DFT results

Within DFT-r2SCAN, the (110) facet of Pd-Sn compound PdSn4 (Ccce) (8.6 Å film) is found to have a WF of 4.31 eV. Within DFT-PBEsol, the (010) facet of hafnium titanium nitride (HfTiN) (Cmmm) (7.5 Å film) is found to have a WF of 3.62 eV. the ordered W0.5Mo0.5N (100) surface (Pnnm) (4.9 Å film) was studied in DFT-PBEsol, where its WF equals 4.55 eV. Within WC, the (100) surface of D022 VNi3 (I4/mmm) (7.1 Å film) is found to have a WF of 4.34 eV. Within DFT-PBEsol, the MgBC (11-20) surface (P-6m2) (10.0 Å film) is found to have a WF of 3.43 eV. A (001)-oriented slab of TiGeSi (about 9 Å thick (on the ordered crystal's own axes)) was studied in vdW-DF-cx, where its WF equals 3.67 eV. A sheet of SnTaVS6 (P312) (2 layers) was studied in DFT (LDA) (remark: doubtful: the cells may differ in a second way, such as a distortion that only some of them made, so their differences needn't come from the stated change), where its WF equals 5.75 eV. The (010) facet of Nb-W-Mo compound NbW2Mo (Imm2) (6.8 Å film) was studied in rev-vdW-DF2, where its WF equals 4.90 eV. An ultrathin sheet of NbWN2I2 (Cm) (1 layer) was studied in DFT (LDA) (remark: doubtful: the cells may differ in a second way, such as a distortion that only some of them made, so their differences needn't come from the stated change), where its WF equals 6.28 eV. Experimentally, CoSi (P213) has a work function of 4.87 eV (polycrystal). the B20 CoSi (001) surface (P213) (13.2 Å film) was studied in DFT-r2SCAN, where its WF equals 4.57 eV. The (11-20) facet of Ti-Al compound TiAl (P-6m2) (7.1 Å film) was studied in DFT-PBEsol, where its WF equals 3.44 eV. The (001) facet of molybdenum iron boride (MoFe2B4) (Immm) (12.5 Å film) was studied in DFT-r2SCAN (remark: doubtful), where its WF equals 4.34 eV. A (001)-oriented slab of iron nickel oxide (Fe2NiO3) (about 13 Å thick, with Co for the outermost Fe) was studied in DFT-PBE (remark: doubtful), where its WF equals 3.69 eV. Experimentally, C (graphene, P63/mmc) has a work function of 4.5 eV (monolayer, UPS). Within optB88-vdW, an ultrathin sheet of hexagonal graphite (C) (3 layers) is found to have a WF of 4.51 eV. The (010) facet of rhodium platinum oxide (RhPtO4) (Cmmm) (12.8 Å film) was studied in DFT-PBE, where its WF equals 6.55 eV. the ordered Mg0.6Zn0.4O (100) surface (C2/m) (8.6 Å film) was studied in DFT-PBEsol, where its WF equals 5.12 eV.